Calculated properties

LDA predicts that Al3P2As [Imm2] has a bulk elastic modulus of 85 GPa.
r²SCAN predicts that Ti2VNi [P4/mmm] has a formation energy from the elements of -0.19 eV/atom.
HSE06 predicts that Fe7Al2 [P-3m1] has a density of states within about 0.2 eV of the Fermi energy of 0.316 states/eV per atom, a spin polarization near the Fermi level of -20.46 % and a highest spin moment of any atom of 3.038 μB.
r²SCAN gives ScIr2Ga2 [I4/mmm] (remark: without LO-TO splitting) a top zone-centre optical mode of 303 cm^-1.
HSE06 gives K2SrZn2S4 [C2/m] a length of lattice vector a of 15.84 angstrom, a lattice parameter b of 4.043 angstrom, a lattice parameter c of 8.030 angstrom, a ρ of 3.010 g/cc, an average nearest-neighbor distance of 2.614 angstrom and a conventional-cell β of 114.3 °.
SOGGA11 gives Mg2SeTe [R-3m] a Debye temperature ΘD from the average sound velocity of 330.4 K.
PET-OMAD-S (machine-learned potential) predicts that Rb2SrCd2S4 [C2/m] has a Hill shear modulus of 13.76 GPa, a Young's modulus (Voigt–Reuss–Hill average) of 34.95 GPa, a Poisson's ratio (Voigt–Reuss–Hill average) of 0.270, a polycrystalline P-wave velocity of 3.284 km s⁻¹, a S-wave velocity of the polycrystalline material of 1.844 km s⁻¹ and a Debye temperature ΘD from the average sound velocity of 201.5 K.
HSE06 predicts that YAl3C3 [P63/mmc] has a computed direct band gap of 1.725 eV.
SOGGA gives Ti2SnS5Te [P1] (remark: doubtful: it includes the strain energy of another functional's geometry) a formation energy from the elements of -0.87 eV/atom.
HSE06 predicts that Heusler ScCu2In [Fm-3m] (+2% biaxial strain in the (001) plane) (remark: without LO-TO splitting) has a top zone-centre optical mode of 236 cm^-1.
PBEsol+D3 gives Rb3K3Hg3TeSe2 [Imm2] (remark: doubtful) a hole effective mass (harmonic mean over directions) of 0.647 m₀.
r2SCAN+rVV10 gives graphite (carbon) [P63/mmc] (-1% [1-100] uniaxial strain) a V/N of 8.6 Å³/atom. As measured, unstrained C (P63/mmc) has a volume of 8.82 Å³/atom (diffraction).
GGA-PBEsol predicts that Y3Ir2Zn [P4/mmm] has a computed energy band gap of 0.00 eV.
HSE06 gives RuNi2Al3 [P4/mmm] (remark: without LO-TO splitting) a top zone-centre optical mode of 403 cm^-1.
GGA-PBEsol predicts that hexagonal molybdenum phosphide (-1.5% biaxial strain parallel to (11-20)) has a density of states within about 0.2 eV of the Fermi energy of 0.392 states/eV per atom, an average band velocity magnitude at EF of 6.199 10⁵ m/s, a strain energy Es of 9.622 meV per atom and an average in-plane normal stress (+ tensile, − compressive) of -7.367 GPa.
DSH gives KSbTe2 [C2/c] a computed direct band gap of 1.792 eV.
PET-OMat-S (machine-learned potential) predicts that Ru3NiSi2 [P-4m2] has a bulk elastic modulus of 203 GPa.
LDA gives CdIn2SeTe3 [P1] a V/N of 31.9 Å³/atom.
r²SCAN gives ZrNiSi2 [P4/nmm] a ρ of 5.632 g/cc, an average nearest-neighbor distance of 2.488 angstrom, a length of lattice vector a of 3.680 angstrom, a lattice parameter c of 8.974 angstrom and a mean Zr-site bond distance (CN = 12) of 2.864 angstrom.
GFN1-xTB (tight binding) gives HfTi3C2N2 [P4/mmm] a Hill shear modulus of 123.2 GPa, a Young's modulus (Voigt–Reuss–Hill average) of 312.7 GPa, an elastic constant C11 of 419.9 GPa, an elastic constant C12 of 108.1 GPa, an elastic constant C13 of 127.2 GPa and an elastic constant C33 of 468.8 GPa.
r2SCAN+D3(BJ)-ATM predicts that beryllium peroxide [Pa-3] (+1% biaxial strain parallel to (001)) has a strain energy Es of 1.485 meV per atom and an average in-plane normal stress (+ tensile, − compressive) of 3.586 GPa.
GGA-PBEsol predicts that TaHfInC [P-3m1] has an elastic constant C33 of 283.4 GPa, an elastic constant C44 of 109.1 GPa, a Poisson's ratio (Voigt–Reuss–Hill average) of 0.227, a polycrystalline P-wave velocity of 4.984 km s⁻¹, a S-wave velocity of the polycrystalline material of 2.961 km s⁻¹ and a Debye temperature ΘD from the average sound velocity of 385.9 K.
GGA-PBEsol gives Cd3HgS2Se2 [R3m] (+3% biaxial strain in the (10-10) plane) a lowest zone-center optical phonon frequency (negative if imaginary) of 24.69 cm^-1.
DD-r2SCANH predicts that LiScAlBiO6 [R3] has a computed energy band gap of 3.51 eV.